Simulation summary

With DFT (r2SCAN), we obtain for triclinic Pt3PdBa4Si4 (P1) a compression modulus of 51 GPa. With DFT (r2SCAN), we obtain for rhombohedral Zr4Ca3NaN8 (R-3m) an atomic volume of 13.2 Å³/atom. Calculations on monoclinic Ta2Pb2Sr7N6 (C2) with r2SCAN+rVV10 yield an atomic volume of 23.5 Å³/atom. With r2SCAN+rVV10, we obtain for tetragonal HgB4As4S (I-4) a G-modulus of 83 GPa and a Young's modulus E of 197 GPa. Calculations on a (0001)-oriented trigonal CsGaSe2O8 surface (P-3) (against: Si) with band alignment (HSE06, as a correction to r2SCAN+rVV10) yield a CBO with respect to Si (HSE06) of 2.84 eV, a hole barrier height from Si (HSE06) of 1.38 eV and a minimum band offset relative to silicon (HSE06) of 1.38 eV. Calculations on a (331)-oriented full-Heusler ZrFe2Si surface (nonmagnetic calculation) with DFT (r2SCAN) yield a γ_surf of 2.66 J/m^2. Calculations on trigonal SnTa2ZrC2 (P-3m1) with DFT (r2SCAN) yield a Wulff-shape surface energy Σγ_hkl A_hkl/ΣA_hkl of 0.97 J/m^2, an area fraction of the dominant facet family in the Wulff shape of 60 %, a flatness of the Wulff construction of 3.13, an elongation of the equilibrium morphology of 1, a Wadell sphericity of the Wulff polyhedron of 0.70 and an energy of formation of a 5 nm nanocrystal of -0.491 eV per atom. With DFT (r2SCAN), we obtain for a (10-11)-oriented rhombohedral ordered Ga0.5Al0.5P surface (R3m) (remark: may be polar) a γ_surf of 1.25 J/m^2. With r2SCAN+rVV10, we obtain for Zr3Sb4 (I-43d) a D_calc of 7.59 g/cc, a ΔE vs. competing phases of 145 meV per atom, a cohesive energy (E_coh) of 4.78 eV per atom and a DOS at E_F of 0.22 per eV per atom. With r2SCAN+rVV10, we obtain for tetragonal Hg5Os3Re2Ti6 (P-4m2) a magnetic moment per atom of 0.00 μB/atom. Calculations on the point defect Vac_N (q = 0) in cubic Hf3ScN4 (Pm-3m) with DFT (r2SCAN) yield a change in net magnetic moment per vacancy of 0.00 μB. With hybrid DFT (HSE06), we obtain for hexagonal GaZnLa3SeS6 (P6_3) a calculated smallest valence-to-conduction band separation at the same k-point of 3.24 eV and a calculated band gap in the presence of spin-orbit coupling of 2.92 eV. Calculations on tetragonal Nb7BaO9 (P4/mmm) with DFT (r2SCAN) yield a γ (most stable face and termination) of 0.87 J/m^2 and a work function ϕ of the energetically favoured termination of the easiest-to-form crystal face of 3.01 eV. Calculations on trigonal Ti13Se8S18 (P-3m1) with r2SCAN+rVV10 yield a G-modulus of 28 GPa and a Young's modulus E of 68 GPa. With DFT (r2SCAN), we obtain for triclinic Ca3N26 (P-1) a G-modulus of 6 GPa and a Young's modulus E of 16 GPa. Calculations on the (10-10) surface of Rb2Si4O9 (P63/m) with r2SCAN+rVV10 yield an ionization potential (semilocal DFT) of 6.17 eV and an electron affinity E_ea calculated with a semilocal XC functional of 0.57 eV. Calculations on rhombohedral Al2Ga2Rh2Mn (R-3m) with hybrid DFT (HSE06) yield a calculated E_gap of 0.00 eV. Calculations on a (100)-oriented tetragonal Os2ThP2 surface (P4/nmm) with DFT (r2SCAN) yield a γ_surf of 1.62 J/m^2. With RPBE, we obtain for a (0001)-oriented rhombohedral Rh7Ru5 surface (R-3m) a nitrogen adsorption energy calculated with the RPBE functional of -0.30 eV, an oxygen adsorption energy calculated with the RPBE functional of 0.36 eV and a RPBE adsorption energy difference E_ads(N) − E_ads(O) of -0.66 eV. Calculations on monoclinic SnTiHf2O8 (P2) with hybrid DFT (HSE06) yield a calculated smallest valence-to-conduction band separation at the same k-point of 5.08 eV. Calculations on a (101)-oriented tetragonal ordered Cs0.25Na0.75Li3GeO4 surface (I4/m) with DFT (r2SCAN) yield a γ_surf of 0.75 J/m^2. Calculations on hexagonal NaBC (P-6m2) with DFT (r2SCAN) yield a G-modulus of 118 GPa and a Young's modulus E of 278 GPa. With DFT (r2SCAN), we obtain for orthorhombic ZrSc2O5 (Cmcm) a formation enthalpy of -3.79 eV per atom. Calculations on a (01-15)-oriented rhombohedral Zr3LaC2N2 surface (R-3m) with DFT (r2SCAN) yield an electron work function of 1.95 eV. With r2SCAN+rVV10, we obtain for a (110)-oriented monoclinic Ra2P2S6 surface (P2_1/c) an ionization energy of 5.67 eV. With a hybrid's calculation of manganese's light (HSE06 ΔSCF on r2SCAN+U's structure, scaled to measurement), we obtain for rhombohedral CdAgI3 (R-3) (ion: Mn2+) a Mn²⁺ emission energy of 1.89 eV. Calculations on tetragonal AlPd2Li (I4/mmm) with DFT (r2SCAN) yield a D_calc of 7.65 g/cc, a cohesive energy (E_coh) of 4.15 eV per atom and a DOS at E_F of 0.265 per eV per atom. Calculations on monoclinic W4IrMg3O16 (P2/c) with r2SCAN+U yield a magnetic moment per atom of 0.04 μB/atom. Calculations on monoclinic GeAs (germanium monoarsenide) (C2/m) with DFT (r2SCAN) yield a G-modulus of 14 GPa and a Young's modulus E of 34 GPa. With r2SCAN+rVV10, we obtain for a (001)-oriented monoclinic LaSb3S6 surface (P2_1/m) a γ_surf of 0.28 J/m^2. Calculations on a (0001)-oriented rhombohedral Au2Ta3C2 surface (R-3m) with DFT (r2SCAN) yield a r2SCAN molecular adsorption energy of H2O of -0.30 eV. With DFT (r2SCAN), we obtain for rhombohedral ZrNTe (R-3m) an atomic volume of 21.4 Å³/atom.